LiNH2O3 (P21/c), 2D sheet, 1 layer / rev-vdW-DF2 / electron affinity (EA): 3.9 eV
SnSi5 (Imm2), (010) slab, 5.9 Å film, hydrogen-capped / DFT-LDA (remark: doubtful: it includes the strain energy of another functional's geometry) / surface energy referenced to the bulk and molecular H2: 0.072 J/m2
Ti (Im-3m) / GGA-PBEsol / D(E) averaged from about 0.4 eV below to about 0.4 eV above E_F: 2.289 states/eV per atom
indium phosphide, (110) thin film, about 12 Å thick, with Sb for the outermost P / BLYP+D3(BJ) / theoretical minimum vertical band gap: 0.589 eV
HgZnO2 (P3m1) / PBE0+D3(BJ) / theoretical energy gap: 1.0 eV
zinc blende cadmium sulfide (F-43m) / DFT-LDA / V/N: 24 Å³/atom [experiment: volume = 24.81 Å³/atom (diffraction)]
LaNi2P2 (I4/mmm) / DFT-LDA / formation energy: -1.0 eV per atom
Sc2CuGeN4 (P-6m2), (11-20) slab, 6.8 Å film / vdW-DF (remark: doubtful: it includes the strain energy of another functional's geometry) / surface energy γ: 0.6 J/m2
FeSi-type OsSi (P213), (001) surface, 9.5 Å film / GGA-PBEsol / surface energy γ: 3.0 J/m2
RuPt2 (Immm) / GGA-PBE / D(E) averaged from about 0.4 eV below to about 0.4 eV above E_F: 1.438 states/eV per atom
Si7Ge4Sn3 (Cm) / PET-MAD-S 1.6 (machine-learned potential) / V/N: 24 Å³/atom
NbMoS4, As on the S site (next to 2 Mo and 1 Nb) in a sheet, 12.5% As / r2SCAN+rVV10 (remark: doubtful: the average over energy may be far from the value at the Fermi level itself, and can even change the other way) / D(E) averaged from about 0.4 eV below to about 0.4 eV above E_F: 0.512 states/eV per atom
HfTiVN3 (Imm2), (010) surface, 8.7 Å film / r²SCAN (remark: doubtful) / vacuum work function: 2.7 eV
Si2AsP, neutral P-on-As antisite (site 2 of 3) in a sheet, 36-atom cell, from the pure elements / PET-OMat-S (machine-learned potential) / energy of formation: -0.2 eV
InAl2PAs2 (Imm2), neutral Al-on-As antisite (next to 4 Al), 30-atom cell / GGA-PBE / total spin magnetic moment of the cell: 1.939 Bohr magnetons / maximum atom-resolved spin moment: 0.137 Bohr magnetons
iron palladium (R-3m), (11-20) slab, 5.4 Å film / GGA-PBE / mean NN distance: 2.515 Å / height difference between the highest and lowest nuclei in the film: 4.113 Å / shortest interatomic distance: 2.428 Å
CdHgTe2, (11-20) thin film, about 9 Å thick ({110} on the underlying cubic axes), with Se for the outermost Te / BLYP / electron affinity (EA): 4.3 eV
rubidium (Im-3m), neutral H interstitial, 32-atom cell / GGA-PBEsol / D(E) averaged from about 0.4 eV below to about 0.4 eV above E_F: 0.843 states/eV per atom
ilmenite magnesium metastannate, In on the Mg site, 1 in 8 / GGA-PBEsol / lattice constant a: 5.329 Å / unit-cell parameter c: 14.18 Å / ⟨d_NN⟩ (dopant site, 6-fold coordination): 2.193 Å / atomic volume change ΔΩ/Ω_0: 2.474 %
Si5GeN8 (I-4) / mBJ / theoretical largest energy gap near the Fermi level: 4.929 eV / theoretical energy gap between occupied and unoccupied states: 4.929 eV
In2Ga3P2As3 (Imm2), (010) surface, 8.1 Å film / GGA-PBEsol / electron affinity (EA): 4.1 eV
MgHgZn2S4 (P3m1), neutral vacant Hg site, 32-atom cell / HSE (remark: doubtful: the moment doesn't fit the electron count, so bands are partly filled on this k-mesh) / theoretical largest energy gap near the Fermi level: 1.836 eV / theoretical energy gap between occupied and unoccupied states: 0.000 eV / total spin magnetic moment of the cell: 1 Bohr magnetons / maximum atom-resolved spin moment: 0.216 Bohr magnetons
Mg3Zn2O5 (C2/m) / MACE-MPA-0 (machine-learned potential) / V/N: 10 Å³/atom
aluminum, (0001) thin film, about 12 Å thick, with Co for the outermost Al / GGA-PBEsol / spin polarization ratio near the Fermi energy: -50.19 % / maximum atom-resolved spin moment: 1.223 Bohr magnetons